Calculated properties

| Compound | Symmetry | System | Theory | Remark | Result | experiment |
|---|---|---|---|---|---|---|
| Pb2HfNbO6 | R3m, #160 | - | PBEsol | - | energy of formation -2.35 eV/atom | - |
| berlinite-type gallium phosphate | - | under biaxial strain of +2.4% in the (0001) plane, other dimensions fixed | HSE06@PBE | - | computed band gap 6.17 eV | unstrained GaPO4 (P3121): band gap = 7.1 eV |
| MgCdSe2 | R3m, #160 | - | r²SCAN | doubtful: it includes the strain energy of another functional's geometry | energy of formation -1.09 eV/atom | - |
| Mn3PtNi8 | P4/mmm | +2.4% biaxial strain in the (001) plane | PBE | - | volume 12.1 Å³/atom | - |
| Hg3Zn2S3Se2 | Cm | - | PET-OMat-S (machine-learned potential) | - | lowest optical phonon at the zone centre (negative if imaginary) 24.31 cm⁻¹ | - |
| La2Cu2Mg | P4/mbm, #127 | - | MACE-MPA-0 (machine-learned potential) | - | volume 24.6 Å³/atom | volume = 24.86 Å³/atom (diffraction) |
| CoCu5 | P-3m1, #164 | - | MACE-MPA-0 (machine-learned potential) | - | shear modulus (Hill average) 52.02 GPa; Young's modulus (Hill average) 138.5 GPa; elastic constant C11 236.7 GPa; elastic constant C12 105.5 GPa; elastic constant C13 75.50 GPa; elastic constant C33 247.0 GPa | - |
| Nb4AsP3 | C2 | -1% uniaxial strain along [010] | PBE | - | energy relative to the unstrained cell 1.075 meV/atom; uniaxial stress, positive in tension -2.007 GPa | - |